{"formula": "CsCl-type RbI", "sg": "Pm-3m", "case": "on the lattice of KI", "xc": "r2SCAN meta-GGA", "remark": "without LO-TO splitting", "highest-frequency Γ mode without LO–TO splitting [cm-1]": 82, "experimental value": "RbI (Fm-3m): highest zone-centre phonon 76 cm⁻¹ (film, far-infrared transmission)"}
{"formula": "Mo4S7Se", "sg": "P3m1", "case": "-4.5% biaxial strain in the (0001) plane", "xc": "SevenNet-l3i5+D3(BJ) (machine-learned potential)", "strain energy per atom [meV per atom]": 67.54, "average in-plane stress (σ_xx + σ_yy)/2 (tensile > 0) [GPa]": -14.64}
{"formula": "cobalt disilicide", "sg": "P6/mmm, No. 191", "case": "at 4 GPa", "xc": "SevenNet-l3i5 (machine-learned potential)", "volume [Å³/atom]": 11.3, "experimental value": "CoSi2 (Fm-3m) at ambient pressure: volume 12.87 Å³/atom (diffraction)"}
{"formula": "K2MgH4", "sg": "I4/mmm", "case": "+3.6% biaxial strain in the (001) plane", "xc": "PBE+D3(BJ)", "strain energy per atom [meV per atom]": 6.547, "average in-plane stress (σ_xx + σ_yy)/2 (tensile > 0) [GPa]": 1.765}